DFT-HSE06 run on Zn3MgS3Se (R3m, no. 160), lattice fixed to that of CdZn3S3Se finished: calculated smallest direct gap = 3.106 eV
WC run on GaCdAsS (R3m, no. 160) finished: calculated smallest direct gap = 0.442 eV
DFT (LDA) run on Al3ScN4 (P3m1, no. 156), (0001)-plane biaxial strain: -1% finished: calculated smallest direct gap = 2.842 eV
r²SCAN+D3(BJ)-ATM run on Ag2MgGeSe4 (I-4, no. 82), +1.6% uniaxial deformation along [100], cell otherwise fixed finished: calculated smallest direct gap = 0.985 eV
DFT-HSE06 run on Li2TlPO4 (I-42m), -1% uniaxial strain along [100] finished: calculated smallest direct gap = 4.518 eV, energy relative to the unstrained cell = 0.094 meV/atom, uniaxial stress, positive in tension = -0.252 GPa
DFT-HSE06 run on AuCaSrSb (F-43m, no. 216), +1.5% uniaxial deformation along [100], cell otherwise fixed finished: calculated smallest direct gap = 0.660 eV, energy relative to the unstrained cell = 1.419 meV/atom, uniaxial stress, positive in tension = 1.039 GPa
DD-RSH-CAM run on Mg2KRbAs2 (P4mm, no. 99) finished: calculated smallest direct gap = 2.060 eV
N12 run on ScLiRb2F6 (Fm-3m, no. 225), lattice fixed to that of Rb2LiGaF6 finished: calculated smallest direct gap = 6.899 eV
LAK run on ZnMgSe2 (P-4m2, no. 115) finished: calculated smallest direct gap = 2.746 eV
CAM-B3LYP run on CsHF (C2/m, no. 12), uniaxial strain ∥ [100]: -0.75% finished: calculated smallest direct gap = 10.41 eV
DFT-HSE06 run on Mg2Zn2STe3 (Pm) finished: calculated smallest direct gap = 1.561 eV
DFT-HSE06 run on AlCdPS (R3m, no. 160) finished: calculated smallest direct gap = 2.803 eV
HISS+SOC run on chalcopyrite AlAgTe2 finished: calculated smallest direct gap = 2.247 eV; vs measured: band gap 2.27 eV (chalcopyrite, direct)
DFT-HSE06 run on PbCd6Te7 (R3m, no. 160) finished: calculated smallest direct gap = 1.576 eV
r²SCANh run on Ba2SrTeO6 (R-3) finished: calculated smallest direct gap = 5.212 eV
AK13 run on PtNa2Se2 (Cmc21, no. 36), uniaxial strain ∥ [010]: -1.2% finished: calculated smallest direct gap = 2.113 eV
DFT-HSE06 run on Ga2MgGeN4 (I-42m, no. 121), uniaxial strain ∥ [001]: -0.5% finished: calculated smallest direct gap = 3.438 eV, energy relative to the unstrained cell = 0.120 meV/atom, uniaxial stress, positive in tension = -0.663 GPa
MGGAC run on Rb2PdF3Cl (Amm2) finished: calculated smallest direct gap = 2.299 eV
DFT-PBEsol run on GaAl2N3 (I-4m2), +0.8% uniaxial strain along [100] finished: calculated smallest direct gap = 3.116 eV; vs measured: GaAl2N3 (alloy, P63mc): band gap 4.87 eV (film, optical transmittance and reflectance)
r²SCAN+SOC run on Sr3GeN3 (R-3, no. 148), lattice fixed to that of Ca3GeN3 finished: calculated smallest direct gap = 0.866 eV
SCAN run on TaRbF6 (Fm-3m, no. 225) finished: calculated smallest direct gap = 7.164 eV
SCAN0 run on GaInPSb (Pmm2, no. 25), uniaxial strain ∥ [100]: -1.5% finished: calculated smallest direct gap = 1.315 eV
RS-DDH run on InAl2N3 (P-3m1), at 9 GPa finished: calculated smallest direct gap = 4.582 eV
DFT-PBEsol run on SnZn3Te4 (I-42m, no. 121) finished: calculated smallest direct gap = 1.141 eV
QSGW run on ScAsO4 (Cmmm, no. 65) finished: calculated smallest direct gap = 4.072 eV
GW (G0W0 from r²SCAN) run on MgPbSSe (P-4m2, no. 115) finished: calculated smallest direct gap = 1.785 eV
HISS run on ZnCd3S2Se2 (R3m, no. 160) finished: calculated smallest direct gap = 2.202 eV
DFT-HSE06 run on Ba3MgO4 (Cmmm) finished: calculated smallest direct gap = 3.155 eV
r²SCAN+D3(BJ) run on K3Zn2F7 (I4/mmm), +0.8% biaxial strain in the (100) plane finished: calculated smallest direct gap = 6.284 eV
DFT-HSE06 run on Al2In2As3Sb (Amm2, no. 38) finished: calculated smallest direct gap = 0.597 eV
HISS run on Ga4PAsSb2 (Pmm2) finished: calculated smallest direct gap = 1.330 eV, hole mass (harmonic mean over directions) = 0.151 m_e
DFT-HSE06 run on B4PAsSb2 (I-42m, no. 121), (001)-plane biaxial strain: +1.5% finished: calculated smallest direct gap = 1.327 eV